DFT results

Cs1 Ge1 Sb1 [P6_3mc, hexagonal]; TPSS; hole effective mass mh* harmonically averaged over directions 0.210 m0
C4H20B4Cl2N2O6 [P-1], +2.4% uniaxial strain along [010]; rVV10; calculated minimum direct band gap 3.837 eV
Pd1 Pt6 [R-3m, rhombohedral]; r2SCAN; calculated band-gap energy 0.00 eV
Ni3PdTe8 [C2/m]; PBEsol+DMFT; long-time d-shell moment in the paramagnet (maximum over sites) 0.081 Bohr magnetons; max. instantaneous d moment 1.004 Bohr magnetons; mass enhancement factor 1.122
Ni7 Sc1 Zr1 [Cm, monoclinic]; SevenNet-l3i5 (machine-learned potential); frequency of the lowest Γ-point optical mode (negative values denote imaginary frequencies) 102.5 cm⁻¹
Se6 Ta1 Te2 Ti3 [P-6m2, hexagonal]; HSE06+D3(BJ); calculated band-gap energy 0.00 eV
AlSe2 [P-1], on the lattice of AlS2; HSE06+D3; B0 33 GPa
β-lithium orthophosphate; PBEsol; volume 9.6 Å^3/atom [measured: volume = 9.72 Å³/atom (diffraction)]